DFT results

Fe3Ir13 (Im-3m)
functional: r2SCAN
elastic shear modulus: 185 GPa
E-modulus: 465 GPa

tetragonal Mn₂Ga₅ (P4/mbm)
functional: PBEsol+DMFT at 600 K with a fixed double counting
minimum of the magnetic-ion character at the VBM and at the CBM (DMFT, 0 if gapless or if the gap is set by a wide band): 0.00 %
DMFT average long-lived local moment per Mn atom: 2.22 μB

tetragonal CuZn₂InSe₄ (I-42m), light: 638, lifetime: 1, gap: HSE06, bands: semilocal, hole mobility: 5.7
functional: a device simulation on DFT inputs
remark: with an input set by hand
hole mobility μp in the solar cell: 5.7 cm²/Vs

cubic Ag₃TaS₄ (P-43m)
functional: r2SCAN+rVV10
magnetization M: 0.00 μ_B/atom

orthorhombic RbNa₂BO₃ (Pmmn)
functional: HSE06
calculated minimum direct band gap: 5.11 eV

rhombohedral Sr₃Sc₄O₉ (R3)
functional: diffusion Monte Carlo on cohesion (with LDA's fixed nodes)
E_coh (DMC): 6.37 eV atom⁻¹

tetragonal MgAl₂SiN₄(103) (I-42m)
functional: r2SCAN
specific surface energy: 2.90 J m⁻²

MnCoP2 (Pmc21)
functional: r2SCAN
cell volume per atom: 11.7 Å³/atom

rhombohedral CdAl₄As₄S (R3m)
functional: r2SCAN+rVV10
formation energy per atom: -0.66 eV atom⁻¹

alpha-Zr
functional: r2SCAN
volumetric mass density: 6.45 g/cm3
crystal binding energy relative to isolated atoms: 5.68 eV atom⁻¹
density of states at the Fermi level: 0.764 per eV per atom
experiment: density 6.51 g/cm³ (hexagonal, 298 K), cohesive energy 6.322 eV per atom (heat of sublimation)

Mg3FeO4 (Pm-3m)
functional: r2SCAN+U
volumetric mass density: 4.18 g/cm3
formation energy with respect to competing phases: 19 meV per atom

orthorhombic CaTi₂N₃(010) (Immm)
functional: r2SCAN
specific surface energy: 1.28 J m⁻²

trigonal CrNi₃Sb₄ (P-3m1)
functional: r2SCAN
bulk modulus B: 106 GPa

tetragonal BaSrCu₂O₄ (P4/mmm)
functional: r2SCAN
elastic shear modulus: 68 GPa
E-modulus: 172 GPa

orthorhombic Fe₃NiP₂(010) (Pmc2₁)
functional: r2SCAN
specific surface energy: 1.42 J m⁻²

triclinic Y₄Zr₃O₁₂ (P-1)
functional: r2SCAN
formation energy per atom: -3.85 eV atom⁻¹

tetragonal PdSe (P4₂/mbc)
functional: r2SCAN
cell volume per atom: 20.1 Å³/atom
experiment: volume 19.50 Å³/atom (153 K, diffraction)

chalcopyrite CdSnP₂(103) (I-42d)
functional: r2SCAN
specific surface energy: 0.73 J m⁻²

hexagonal Er₂RuIr₃ (P6₃/mmc)
functional: r2SCAN
volumetric mass density: 16.08 g/cm3
formation energy with respect to competing phases: -22 meV per atom
density of states at the Fermi level: 0.76 per eV per atom

orthorhombic W₃Mn₃B₄ (Amm2)
functional: r2SCAN
formation energy per atom: -0.40 eV atom⁻¹

SrCd2As2 (P-3m1)
functional: AFQMC on the volume (with the RPA's size correction)
AFQMC bulk modulus: 59.6 GPa
AFQMC atomic volume: 25.40 Å³/atom
relative change in cell volume on going from DFT to auxiliary-field QMC: -1.8 %

tetragonal FeRh₃Al₄ (P4/mmm)
functional: r2SCAN
remark: the magnetic order is undecided
magnetization M: 0.07 μ_B/atom

triclinic Cu₅V₂O₁₀ (P-1)
functional: r2SCAN+U
cell volume per atom: 11.6 Å³/atom
experiment: Cu5V2O10 (P21/c): volume 11.50 Å³/atom (diffraction)

α-Al₂O₃
functional: r2SCAN
magnetization M: 0.00 μ_B/atom